Computed values

| Compound | Space group | System | Functional | Remark | Result | experimental value |
|---|---|---|---|---|---|---|
| Ge | Ia-3 | -2% biaxial strain in the (111) plane | Tersoff (force field) | - | energy relative to the unstrained cell 7.201 meV/atom; mean in-plane stress, positive in tension -2.773 GPa | - |
| Ga2AlAsSb2 | Imm2 | -3% (001) biaxial strain, out-of-plane dimension fixed | DFT-r2SCAN | - | calculated smallest direct gap 0.724 eV | - |
| Mn3Fe3Sn2 intermetallic | P4mm | - | LDA (VWN) | - | net moment 1.6 μB per atom | - |
| tetragonal CaTiO3 | I4/mcm | -1.2% biaxial strain in the (001) plane | DFT-PBEsol | - | energy relative to the unstrained cell 3.504 meV/atom; mean in-plane stress, positive in tension -4.103 GPa | - |
| bismuth telluride (Bi2Te) | P4/nmm | 2 GPa | PBE+D3(BJ) | - | volume 29 Å³ per atom | - |
| beta-SiC | - | +1.5% [110] uniaxial strain | DFT-PBE | - | lowest optical phonon at the zone centre (negative if imaginary) 756.8 cm⁻¹; mean electronic relative permittivity 7.038; long-wavelength refractive index (mean over directions) 2.653 | unstrained SiC (3C, F-43m): electronic permittivity = 6.38 (infrared transmission); unstrained SiC (cubic, F-43m): refractive index = 2.65 (at 589 nm) |
| magnesium cadmium zinc sulfide (Mg2CdZn2S5) | Imm2 | - | DFT (LDA) | doubtful: it includes the strain energy of another functional's geometry | energy of formation -1.1 eV per atom | - |
| Zr3WRu2Si3 | Amm2 | +1.5% biaxial strain in the (100) plane, other dimensions held | DFT-PBE | - | density of states within about 0.2 eV of the Fermi level 0.387 states/eV per atom; energy relative to the unstrained cell 9.987 meV/atom; mean in-plane stress, positive in tension 6.303 GPa | - |
| GeBi3SbS7 | P3m1 | - | rVV10 | - | mean electron mass 0.24 electron masses | - |
| niobium tungsten vanadium oxide (Nb2WVO8) | Cmm2 | (001) in-plane biaxial strain of -1.5% | LAK | - | net moment 0.2 μB per atom | - |
| ZrTiS4 | P-4m2 | - | DFT-r2SCAN | - | volume 20 Å³ per atom | - |
| nickel aluminum arsenide (Ni4AlAs3) | P-6m2 | -1.5% [0001] uniaxial strain | DFT-PBEsol | - | volume 14 Å³ per atom | - |
| barium iron niobium oxide (Ba2FeNbO6) | I4/mmm | - | RPBE | - | calculated band gap 0.4 eV | - |
| fcc Co | - | - | DFT-r2SCAN | - | elastic Debye temperature 509.9 K | Debye temperature = 410 K (cubic) |
| KHg intermetallic | P-1 | (001) in-plane biaxial strain of -1.5% | DFT-PBE | - | calculated band gap 0.0 eV | unstrained KHg (P-1): band gap = 0 eV (a metal, no gap) |
| zinc-blende ZnTe | - | (001) in-plane biaxial strain of +2% | DFT-PBEsol | doubtful | static permittivity 12 | unstrained ZnTe (cubic, F-43m): static permittivity = 9.7 (298 K) |
| hafnium tungsten oxide (HfWO4) | Pc | +2.4% [001]/[010] shear strain | DFT-PBEsol | - | mean distance to the nearest neighbour 2.037 Å; shortest distance from Hf to its first shell of neighbours 2.031 Å; longest distance from Hf to its first shell of neighbours 2.185 Å | - |
| Al5PAs4 | I-4m2 | - | MACE-MPA-0 (machine-learned potential) | - | lowest optical phonon at the zone centre (negative if imaginary) 76.55 cm⁻¹ | - |
| Cs2NaCuO2 | C2/m | - | MACE-MPA-0 (machine-learned potential) | - | bulk modulus 15 GPa | - |
| M'-YTaO4 | P2/c | -1.5% biaxial strain in the (100) plane | HSE06@PBE | - | calculated smallest direct gap 6.356 eV | unstrained YTaO4 (C2/c): optical gap = 5.0 eV (single crystal, absorption edge from Tauc plots of polarized transmittance) |
| rubidium yttrium tin oxide (RbYSn2O6) | I-42m | at the lattice parameters of CsYSn2O6 | DFT (LDA) | - | calculated band gap 0.9 eV | - |
| GaSBr | Pmmn | - | PBE+D3(BJ) | doubtful | hole mass (harmonic mean over directions) 0.704 m_e | - |
| w-BN | P63mc | - | DFT-PBE | - | density 3.450 g/cm³; mean distance to the nearest neighbour 1.568 Å; lattice constant a 2.555 Å; lattice constant c 4.225 Å; mean distance from the B site to its 4 nearest neighbours 1.571 Å | density = 3.48 g/cm³ (wurtzite, 300 K), a = 2.55, c = 4.213 Å (w-BN, 298 K, X-ray structural analysis) |
| LuCr5Al7 intermetallic | Imm2 | - | DFT-PBE | - | volume 15 Å³ per atom | - |
| gold indium antimonide (AuIn8Sb) | C222 | - | PET-OMat-S (machine-learned potential) | without LO-TO splitting | top optical phonon 122 cm⁻¹ | - |
| Si8Ge7C | F-43m | (001) in-plane biaxial strain of +2% | GFN1-xTB (tight binding) | - | volume 22 Å³ per atom | - |
| Pt2Co3Ni3 | P4mm | - | LAK | - | net moment 1.1 μB per atom | - |
| lutetium indium gallium oxide (Lu2InGaO6) | P-6m2 | - | MACE-MPA-0+D3(BJ) (machine-learned potential) | - | shear modulus (Hill average) 66.18 GPa; Young's modulus (Hill average) 174.9 GPa; elastic constant C11 250.3 GPa; elastic constant C12 134.9 GPa; elastic constant C13 123.1 GPa; elastic constant C33 214.2 GPa | - |
| indium scandium nitride (InScN2) | P3m1 | - | PET-OMAD-S (machine-learned potential) | - | elastic constant C44 43.82 GPa | - |
| indium niobium sulfide (InNbS4) | Cmmm | 2 GPa | DFT-PBEsol | - | calculated band gap 0.0 eV | - |
| PtSSe | - | two-dimensional (2D) nanosheet, under an in-plane biaxial strain of -3% | DFT-PBEsol | - | calculated smallest direct gap 1.617 eV | - |
| Hf2GeSiTe2 | P-4m2 | (001) in-plane biaxial strain of +2% | DFT-PBEsol | - | lattice constant a 3.775 Å; mean distance to the nearest neighbour 2.796 Å; shortest distance from Si to its first shell of neighbours 2.669 Å; longest distance from Si to its first shell of neighbours 2.810 Å | - |